First-principles data

ilmenite-type ZnTiO3 (space group R-3) / r2SCANh / theoretical band gap: 4.43 eV [experimental value: band gap 3.1 eV]
SnBiSe3 (space group R-3, No. 148) / PBEsol+D3 (remark: doubtful: the gap is so narrow that the bands may be crossed or inverted) / theoretical band gap: 0.03 eV
GdAlH6 (space group R-3m, No. 166), in the unit cell of PrAlH6 / WC / magnetic moment: 0.88 μB/atom
Ga4NP2As (space group P3m1) / PET-OMAD-S (machine-learned potential) / formation energy: -0.23 eV/atom
Ti5Pt3Ni2Ge5 (space group C2) / evGW@r2SCAN / theoretical band gap: 1.02 eV
Co2Ni2AgAl5 (space group P2/m, No. 10), in the unit cell of Co2Ni2CuAl5 / r2SCAN (remark: doubtful) / spin polarisation near the Fermi level: -14.56 %
YAgCuZn (space group F-43m, No. 216) / PBEsol / theoretical band gap: 0.00 eV
KGdRu2O6 (space group P4/mmm, No. 123) / LAK (remark: doubtful: the cells may be in different spin or electronic states, so their differences needn't come from the stated change) / magnetic moment: 1.10 μB/atom
GdCoPb5 (space group P4/mmm) / PBEsol / magnetic moment: 1.09 μB/atom
Na5NpO6 (space group C2/m, No. 12) / DD-RSH-CAM / theoretical band gap: 5.62 eV
Ag6Co (space group R-3) / MACE-MPA-0 (machine-learned potential) / shear modulus (Hill average): 28.87 GPa / Young's modulus (Hill average): 78.23 GPa / elastic constant C11: 138.9 GPa / elastic constant C12: 70.35 GPa / elastic constant C13: 60.31 GPa / elastic constant C33: 149.4 GPa
C5H7N3O3 (space group P21/c, No. 14), P = 4 GPa / HSE06+D3(BJ) / theoretical band gap: 2.81 eV
C2H6Hg2O6S2 (space group C2/c, No. 15), P = 1.5 GPa / rVV10 (remark: doubtful) / hole mass (harmonic mean over directions): 2.049 m_e
LiZrPdGa (space group P-43m, No. 215), in the unit cell of LiZrPdAl / PBEsol / density of states within about 0.4 eV of the Fermi level: 0.287 states/eV per atom
ZnV2O4 (space group I41/amd, No. 141), P = 6 GPa / PBEsol / density of states within about 0.4 eV of the Fermi level: 0.595 states/eV per atom / largest spin moment on one atom: 1.498 μB [experimental value: ZnV2O4 (I41/amd) at ambient pressure: ordered moment 0.65 μB (for V, 1.8 K, neutron powder diffraction)]
LiNbCoAl (space group P-43m) / MS0 (remark: doubtful: it includes the strain energy of another functional's geometry) / energy relative to the F-43m order: 193.1 meV/atom
NbAg (space group P4/mmm, No. 123) / LAK / density of states within about 0.2 eV of the Fermi level: 0.941 states/eV per atom / mean Fermi velocity: 5.141 10⁵ m/s
Ga6AsP5 (space group C222, No. 21) / PBEsol / theoretical smallest direct gap: 1.393 eV
MoN (space group P63/mmc, No. 194), +2.4% strain applied along the [1-100] axis / HSE06 / volume: 9.9 Å³/atom [experimental value: unstrained MoN (P63mc): volume 10.01 Å³/atom (diffraction)]
C7H5Br2NO2 (space group P-1, No. 2), +1.5% strain applied along the [001] axis / rVV10 / volume: 12.0 Å³/atom [experimental value: unstrained C7H5Br2NO2 (P-1): volume 12.35 Å³/atom (293 K, diffraction)]
Ni8SbP2 (space group C2/m, No. 12) / PBEsol+DMFT / largest lasting moment of a d shell in the paramagnet: 0.059 μB / largest instantaneous moment of a d shell: 0.982 μB / mass enhancement of the quasiparticles: 1.338
SrMg2O3 (space group Immm) / r2SCAN / formation energy: -2.96 eV/atom
Hf3Ru2Ni (space group P4/mmm, No. 123) / PBEsol / density of states within about 0.4 eV of the Fermi level: 0.627 states/eV per atom
VCr5Sn2 (space group P-4m2), on the lattice of VMo5Sn2 / r2SCAN (remark: doubtful) / mean distance to the nearest neighbour: 2.334 Å / mean distance from the Cr site to its first shell of neighbours: 2.912 Å